| Crystal | Symmetry | Case | expt. | Functional | Result |
|---|---|---|---|---|---|
| KSbSe2 | P2/c, no. 13 | -4.5% equibiaxial strain in (100) | - | PBE | cell length a 6.751 Å; unit cell dimension b 6.332 Å; c 12.93 Å; crystallographic density Dx 4.048 g/cc; average nearest-neighbour interatomic distance 2.749 Å; smallest first-neighbour distance of antimony 2.595 Å |
| Cs4EuMg3F12 | R-3m, no. 166 | - | - | PBE+U | cell length a 6.427 Å; c 30.99 Å |
| AgI | F-43m, no. 216 | - | a = 6.47 Å (cF8), density = 5.68 g/cm³ (γ, 298 K) | PBE | cell length a 6.628 Å; crystallographic density Dx 5.356 g/cc; average nearest-neighbour interatomic distance 2.870 Å; smallest first-neighbour distance of iodine 2.870 Å; distance from iodine to the furthest atom in its first coordination sphere 2.870 Å |
| FeSnVO6 | P42nm, no. 102 | - | - | PBE+U | cell length a 4.688 Å; c 9.157 Å |
| wurtzite MgS | - | +0.8% equibiaxial strain in (0001) | unstrained MgS (NaCl type, Fm-3m): density = 2.66 g/cm³ | PBEsol | cell length a 4.058 Å; c 6.359 Å; crystallographic density Dx 2.064 g/cc; average nearest-neighbour interatomic distance 2.452 Å; smallest first-neighbour distance of sulfur 2.452 Å; distance from sulfur to the furthest atom in its first coordination sphere 2.455 Å |
| orthorhombic NiGe | Pnma, no. 62 | +3% equibiaxial strain in (001) | NiGe (Pnma): a = 5.4, b = 3.45, c = 5.85 Å (powder, X-ray diffraction, on the paper's own axes) | PBEsol | cell length a 5.480 Å; unit cell dimension b 3.542 Å; c 5.534 Å; crystallographic density Dx 8.120 g/cc; average nearest-neighbour interatomic distance 2.344 Å; smallest first-neighbour distance of nickel 2.344 Å |
| MnCoNi6 | R-3m, no. 166 | P = 16 GPa | - | PBEsol | cell length a 3.841 Å; c 18.81 Å; crystallographic density Dx 9.661 g/cc; average nearest-neighbour interatomic distance 2.340 Å; smallest first-neighbour distance of manganese 2.354 Å; distance from manganese to the furthest atom in its first coordination sphere 2.356 Å |
| ordered Sr0.5Ca0.5CrF5 | I4/mmm, no. 139 | - | - | PBE+U | cell length a 7.902 Å; c 10.96 Å |
| NaLaSn2O6 | Fm-3m, no. 225 | P = 10 GPa | - | r2SCAN | cell length a 7.920 Å; crystallographic density Dx 6.623 g/cc; average nearest-neighbour interatomic distance 2.144 Å; smallest first-neighbour distance of tin 1.980 Å; distance from tin to the furthest atom in its first coordination sphere 1.980 Å; relative volume change -4.930 % |
| AgV6O15F | Amm2, no. 38 | - | - | PBE+U | cell length a 3.668 Å; unit cell dimension b 10.14 Å; c 14.29 Å |
| CoPdNi2Si8 | Cm, no. 8 | P = 3 GPa | - | r2SCAN | cell length a 12.70 Å; unit cell dimension b 3.803 Å; c 6.660 Å; crystallographic density Dx 5.306 g/cc; average nearest-neighbour interatomic distance 2.304 Å; smallest first-neighbour distance of silicon 2.278 Å |
| Ru3Ga4 | C2/m, no. 12 | +1% equibiaxial strain in (100) | - | PBEsol | cell length a 11.47 Å; unit cell dimension b 4.108 Å; c 5.148 Å; crystallographic density Dx 8.499 g/cc; average nearest-neighbour interatomic distance 2.510 Å; smallest first-neighbour distance of gallium 2.529 Å |
| PtNiSi2 | Pmn21, no. 31 | P = 9 GPa | - | PBEsol | cell length a 3.450 Å; unit cell dimension b 5.265 Å; c 5.659 Å; crystallographic density Dx 10.01 g/cc; average nearest-neighbour interatomic distance 2.314 Å; smallest first-neighbour distance of silicon 2.312 Å |
| ordered W0.25Mo0.75N | P-6m2, no. 187 | -1.5% equibiaxial strain in (0001) | - | PBE | cell length a 2.818 Å; c 11.54 Å; crystallographic density Dx 11.04 g/cc; average nearest-neighbour interatomic distance 2.148 Å; smallest first-neighbour distance of nitrogen 2.125 Å; distance from nitrogen to the furthest atom in its first coordination sphere 2.244 Å |
| ordered SnTiS0.5Se3.5 | P3m1, no. 156 | uniaxial strain ε = +1.6% along [11-20] | - | rev-vdW-DF2 | cell length a 3.697 Å; c 24.05 Å; crystallographic density Dx 5.306 g/cc; average nearest-neighbour interatomic distance 2.617 Å; smallest first-neighbour distance of tin 2.696 Å; distance from tin to the furthest atom in its first coordination sphere 2.710 Å |
| Nb9Mn2Ni2Ge | I4/mcm, no. 140 | - | - | PBE | cell length a 13.28 Å; c 5.108 Å |